monoclinic La4CuO7 (No. 12) (at 20 gigapascals) was studied in PBEsol+DMFT, where its maximum dynamically screened moment of a d shell in the paramagnetic state equals 0.090 μ_B, its instantaneous d-shell moment (maximum over sites) equals 0.754 μ_B and its m*/m_band equals 1.423.
Within DFT-PBEsol, tetragonal Zr2MoGe2 (No. 127) is found to have a formation energy of -0.75 eV atom⁻¹.
Experimentally, unstrained Fe3Al (Fm-3m) has a band gap of 0 eV (metallic, no gap). Fe3Al (Fm-3m) (+0.75% uniaxial strain along [110]) was studied in DFT-PBEsol, where its theoretical E_gap equals 0.00 eV.
Within BLYP+U, FrCrS2 (R-3m) (spins up-up-down-down) is found to have a net magnetization of 0.00 μ_B/atom.
tetragonal Sr4Zr3TiO12 (No. 123) (at 2 gigapascals) was studied in AM05, where its theoretical E_gap equals 1.82 eV.
Sr2CrTaO6 (P4/mbm) (spins alternating (100) planes) was studied in B1WC, where its theoretical E_gap equals 1.77 eV.
rhombohedral Ir4Bi4TeS3 (No. 146) was studied in revPBE0, where its theoretical direct gap Eg,dir equals 2.227 eV and its median optical transition energy equals 4.274 eV.
monoclinic C3FN (No. 11) (at 3 gigapascals) was studied in DD-r2SCANH, where its theoretical direct gap Eg,dir equals 7.494 eV.
Within MACE-MPA-0 (machine-learned potential), TaNi4Al5 (P4/mmm) (remark: without LO-TO splitting) is found to have a top zone-centre optical mode of 336 cm⁻¹.
cubic Ba2TiTaO6 (No. 225) was studied in LAK, where its theoretical E_gap equals 0.00 eV.
orthorhombic CoIrAg14 (No. 65) was studied in DFT-PBEsol, where its theoretical density equals 11.34 g/cm^3, its average nearest-neighbor distance equals 2.797 Å, its lattice parameter along the a axis equals 5.730 Å, its cell length b equals 15.71 Å, its unit cell dimension c equals 5.731 Å and its average nearest-neighbor distance at the 12-coordinate Ir site equals 2.817 Å.
Within SevenNet-l3i5 (machine-learned potential), rhombohedral AgTlO2 (No. 166) (biaxial ε∥ = +3.6%, (11-20) plane) is found to have a strain-induced change in total energy of 21.85 meV atom⁻¹ and a mean in-plane stress σ∥ (positive = tensile) of 5.605 GPa.
PtCo2Pd (P3m1) (on the lattice of FeCo2Pd) was studied in rMS-RPBEl, where its average DOS within approximately ±0.2 eV of the Fermi level equals 0.719 states/eV per atom, its average electron speed at the Fermi level equals 4.350 10⁵ m/s, its spin polarisation in the vicinity of the Fermi level equals -51.25 % and its largest local spin magnetic moment μ_spin equals 1.905 μ_B.
MAX-phase Zr2InN (biaxial ε∥ = +1.6%, (0001) plane) was studied in r2SCAN+rVV10, where its average DOS within approximately ±0.2 eV of the Fermi level equals 0.417 states/eV per atom and its mean in-plane stress σ∥ (positive = tensile) equals 3.830 GPa.
Measurements on C16H8F6O6S2 (P-1) find a volume of 11.34 Å³/atom (100 K, diffraction). triclinic C16H8F6O6S2 (No. 2) was studied in rVV10, where its V/N equals 11.1 A^3/atom.
hexagonal AgCuIn2 (No. 187) was studied in HISS, where its theoretical E_gap equals 0.00 eV.
tetragonal Pd6IrPt (No. 123) was studied in TM, where its theoretical E_gap equals 0.00 eV.
rhombohedral WNb2Co (No. 166) was studied in PET-OMat-S (machine-learned potential), where its C11 equals 187.7 GPa, its C12 equals 255.8 GPa, its C13 equals 135.8 GPa, its C33 equals 309.8 GPa and its C44 equals -157.1 GPa.
orthorhombic CaRuCuSi2 (No. 22) (ordered F222 structure) was studied in MACE-MPA-0 (machine-learned potential), where its shear modulus (VRH average) equals 50.39 GPa, its VRH-averaged elastic modulus E equals 129.6 GPa, its ω_max(Γ) of the simulation cell equals 346.4 cm⁻¹, its energy relative to the ordered I-4m2 structure equals -22.39 meV atom⁻¹, its polycrystalline Poisson's ratio ν (Hill average) equals 0.286 and its longitudinal wave velocity of the polycrystalline aggregate equals 5.713 km s⁻¹.
tetragonal Li2GeI4 (No. 139) was studied in r2SCAN+rVV10, where its CBM effective mass equals 0.13 mₑ.
Within DFT (r2SCAN), hexagonal Mg4Pt2GaPb (No. 187) is found to have an average DOS within approximately ±0.2 eV of the Fermi level of 0.190 states/eV per atom.
Within SevenNet-0 (machine-learned potential), trigonal PdNi6Au3Sn2 (No. 164) is found to have a lowest zone-center optical phonon frequency (negative if imaginary) of 32.29 cm⁻¹.
Within DFT (r2SCAN), Nb2Co8NiGa (P3m1) is found to have an average DOS within approximately ±0.4 eV of the Fermi level of 1.020 states/eV per atom, a spin polarisation in the vicinity of the Fermi level of -39.66 % and a largest local spin magnetic moment μ_spin of 1.918 μ_B.
Within r2SCAN+D3(BJ), triclinic C22H12N2O2S (No. 2) (at 1 gigapascals) is found to have a lowest zone-center optical phonon frequency (negative if imaginary) of 41.90 cm⁻¹.